DFT results

According to r²SCAN, ScCo (Cmcm) has a mean spins within spheres (Co) of 1.33 μB. At the r²SCAN level, C14 Laves phase TaCo2 shows a mean Bader charge (Ta) of 0.92 e and a mean Bader charge (Co) of -0.46 e. According to r2SCAN shifted to the HSE06 gap, barium silver sulfide (BaAg2S2) (P-3m1) has a refractive index at long wavelengths of 2.47, an electronic permittivity of 6.10, a refractive index at 589 nm of 2.76, a birefringence at long wavelengths of 0.005, a birefringence at 589 nm of 0.017 and an onset of direct absorption at 1 per μm of 2.01 eV. According to r2SCAN+U, barium magnesium neptunium oxide (Ba3MgNp2O9) (C2) has a magnetic moment of 0.00 μB per atom. At the HSE06 level, lanthanum scandium oxide (LaScO3) (R-3c) shows a computed least direct gap of 5.81 eV and a computed band gap with spin-orbit coupling of 5.81 eV. Measurements on LaScO3 (Pnma) find a band gap of 6.0 eV (onset of optical conductivity). According to r²SCAN, Y3ScMg6 intermetallic (P21/m) has a mean Bader basin volume (Y) of 23.7 Å³, a mean Bader basin volume (Sc) of 19.8 Å³ and a mean Bader basin volume (Mg) of 27.8 Å³. At the r2SCAN+rVV10 level, C19H20INO3 (P1) shows a hole mass (along a) of 0.62 m_e and a hole mass (at 13° from the normal to the ac plane) of 27 m_e. According to r²SCAN, strontium indium germanide (Sr2In7Ge) (P-4m2) has a plasma frequency of 3.92 eV, a rms Fermi velocity of 8.15 ×10⁵ m/s, a resistivity times mean free path of 28.7 ×10⁻¹⁶ Ω m², a lowest plasma frequency of 1.55 eV, a highest plasma frequency of 4.68 eV and a resistivity times mean free path along best axis of 20.6 ×10⁻¹⁶ Ω m². At the r²SCAN level, LaMg3Ni8 intermetallic (R3m) shows a plasma frequency of 2.57 eV, a rms Fermi velocity of 2.11 ×10⁵ m/s, a resistivity times mean free path of 18.7 ×10⁻¹⁶ Ω m², a lowest plasma frequency of 1.75 eV, a highest plasma frequency of 2.89 eV and a resistivity times mean free path along best axis of 15.6 ×10⁻¹⁶ Ω m². At the r²SCAN level, Sc5AgAl4 intermetallic (P4/mmm) shows a formation energy of -0.43 eV per atom. According to r²SCAN, CaNi2Al10 intermetallic (Cmcm) has a states at the Fermi level per eV per atom of its element (Ca 3d) of 0.33, a states at the Fermi level per eV per atom of its element (Ni 3d) of 0.43 and a states at the Fermi level per eV per atom of its element (Al 3p) of 0.22. At the r²SCAN level, calcium copper fluoride (Ca2CuF6) (P42/mnm) shows a hole mass (in the ab plane) of 26 m_e. At the r²SCAN level, Pt7Sn intermetallic (Fm-3m) shows a volume of 15.8 Å³ per atom. According to r²SCAN, Zr3Pd2Zn intermetallic (P4mm) has a unscreened plasma energy of free electrons of 3.09 eV, a least unscreened plasma energy over polarisations of 2.43 eV, a lowest plasmon of 11.94 eV, a plasmonic quality −ε1/ε2 at 633 nm of 0.04, a sunlight absorbed by an opaque piece of 41 % and a daylight through a 10 nm film of 22 %. According to r²SCAN, Sc4Pd3Ga intermetallic (R-3m) has a mean Bader basin volume (Sc) of 11.2 Å³, a mean Bader basin volume (Pd) of 25.6 Å³ and a mean Bader basin volume (Ga) of 23.6 Å³. At the r²SCAN level, europium platinum silicide (EuPt2Si2) (I4/mmm) shows a mean Bader basin volume (Eu) of 17.7 Å³, a mean Bader basin volume (Pt) of 21.8 Å³ and a mean Bader basin volume (Si) of 13.8 Å³. At the r²SCAN level, Ca3Pt4In7 intermetallic (C2/m) shows a states at the Fermi level of 0.38 per eV per atom. At the HSE06 level, bismuth cobalt sulfide (Bi4CoS7) (C2/m) shows a computed least direct gap of 1.80 eV. According to r2SCAN+rVV10, Bi3SnSe6 (P21/m) has an electrons per atom (filled shells, Bi 6s) of 2.0, a band centre from the Fermi level (filled shells, Bi 6s) of -10.43 eV, an electrons per atom (filled shells, Bi 6p) of 2.3, an electrons per atom (filled shells, Sn 5s) of 1.6, a band centre from the Fermi level (filled shells, Sn 5s) of -6.27 eV and an electrons per atom (filled shells, Sn 5p) of 1.9. According to r²SCAN, yttrium platinum boride (Y2PtB10) (Pbam) has an interband ε2 (0.5 eV) of 35, an interband ε2 (0.75 eV) of 21, an interband ε2 (1 eV) of 17, an interband ε2 (1.25 eV) of 12, an interband ε2 (1.5 eV) of 12 and an interband ε2 (2 eV) of 11. At the HSE06 level, actinium nickel oxide (Ac2NiO4) (I4/mmm) shows a sizes of the largest moments within atomic spheres (Ni) of 1.64 μB. At the r²SCAN level, Na3NO4 (Pbca) shows an electrons per atom (filled shells, N 2p) of 1.6, a band centre from the valence band top (filled shells, N 2p) of -7.23 eV, an electrons per atom (filled shells, O 2p) of 4.8 and a band centre from the valence band top (filled shells, O 2p) of -2.23 eV. At the r2SCAN+rVV10 level, Ag2AlTeSe4 (P1) shows a states at Fermi level with spin-orbit coupling of 0.37 per eV per atom. According to r2SCAN+rVV10, C15H8F5NO3 (P21) has a mean Bader basin volume (C) of 8.9 Å³, a mean Bader basin volume (H) of 6.2 Å³, a mean Bader basin volume (O) of 15.6 Å³, a mean Bader basin volume (N) of 15.2 Å³ and a mean Bader basin volume (F) of 14.9 Å³.